Computed values

Within PET-OMat-S (machine-learned potential), GaAlPSb (P3m1) is found to have a B0 of 57 GPa.
ordered Sn2.5Ge1.5Pb (Cm) was studied in PET-MAD-S 1.6 (machine-learned potential), where its B0 equals 44 GPa.
wurtzite BeTe (P63mc) was studied in PET-MAD-S 1.6 (machine-learned potential), where its B0 equals 54 GPa. In experiments on BeTe (zinc blende (B3), F-43m), the bulk modulus is 66.8 GPa (powder, 300 K).
Within PET-MAD-S 1.6 (machine-learned potential), HfNb3N4 (Pmm2) is found to have a B0 of 234 GPa.